According to DFT (r2SCAN), Hf₂WNi intermetallic (P4/mmm, tetragonal) has a mean atomic volume of 17.1 Å3/atom.
At the DFT (r2SCAN) level, PbCrIO₆ (P312, trigonal) shows a mean atomic volume of 13.9 Å3/atom.
At the DFT (r2SCAN) level, the hafnium nickel arsenide HfNiAs (Pnma, orthorhombic) shows a mean atomic volume of 14.9 Å3/atom.
At the DFT (r2SCAN) level, Sr2UN3 (Fddd) shows a mean atomic volume of 16.9 Å3/atom.
At the r²SCAN+rVV10 level, CsAgPS₃ (C2/m, monoclinic) shows a mean atomic volume of 27.3 Å3/atom.
According to DFT (r2SCAN), V₃CoNi₁₂ intermetallic (P4/mmm, tetragonal) has a mean atomic volume of 10.9 Å3/atom.
At the DFT (r2SCAN) level, Sc₇AsS₅ (Cmcm, orthorhombic) shows a mean atomic volume of 18.4 Å3/atom.
In experiments on NbSe2 (P-6m2), the volume is 22.24 Å³/atom (diffraction). At the r²SCAN+rVV10 level, the niobium selenide NbSe₂ (P6₃mc, hexagonal) shows a mean atomic volume of 22.4 Å3/atom.
Measurements on C2H8Cl6CuNZr (P21/c) find a volume of 15.15 Å³/atom (293 K, diffraction). At the r²SCAN+rVV10 level, C2H8Cl6CuNZr (P21/c) shows a mean atomic volume of 14.7 Å3/atom.
According to DFT (r2SCAN), Ni₅SbP (P4/mmm, tetragonal) has a mean atomic volume of 12.2 Å3/atom.
Experiment gives UIn3 (Pm-3m) a volume of 24.35 Å³/atom (diffraction). At the DFT (r2SCAN) level, AuCu3-type UIn₃ shows a mean atomic volume of 24.8 Å3/atom.
At the DFT (r2SCAN) level, LaNi₄Zn₂ intermetallic (I4/mmm, tetragonal) shows a mean atomic volume of 14.1 Å3/atom.
According to DFT (r2SCAN), BaAu₃Al intermetallic (Immm, orthorhombic) has a mean atomic volume of 24.6 Å3/atom.
At the r²SCAN+rVV10 level, Ba(O₂)F₃ (P-1, triclinic) shows a mean atomic volume of 16.6 Å3/atom.
According to DFT (r2SCAN), the rubidium lithium zinc fluoride Rb₂LiZnF₆ (R-3m, rhombohedral) has a mean atomic volume of 14.1 Å3/atom.
At the DFT (r2SCAN) level, Sc₄RhPdCu₂ intermetallic (R-3m, rhombohedral) shows a mean atomic volume of 17.1 Å3/atom.